First-principles data

formula; space group; expt.; method; atomic volume [Å³ per atom]
corundum-type vanadium(III) oxide; R3̄c, #167; volume 9.91 Å³/atom (diffraction); PBE+D3; 9.6
rock-salt ThN; Fm-3m; volume 17.01 Å³/atom (diffraction); DFT (PBEsol); 16.8
layered LiCoO2; R-3m; volume 8.04 Å³/atom (298 K, diffraction); r²SCAN+D3; 7.8
CoTiO3; R-3; volume 10.27 Å³/atom (diffraction); rVV10; 10.5
CdI2-type titanium dichloride; -; -; MS2; 24.4
rocksalt rubidium iodide; -; volume 49.47 Å³/atom (diffraction); DFT (PBEsol); 48.6
orpiment (arsenic(III) sulfide); -; volume 23.14 Å³/atom (diffraction); r²SCAN-L; 25.3
erbium aluminum garnet (ErAG); -; volume 10.75 Å³/atom (295 K, diffraction); HSE06+D3; 10.4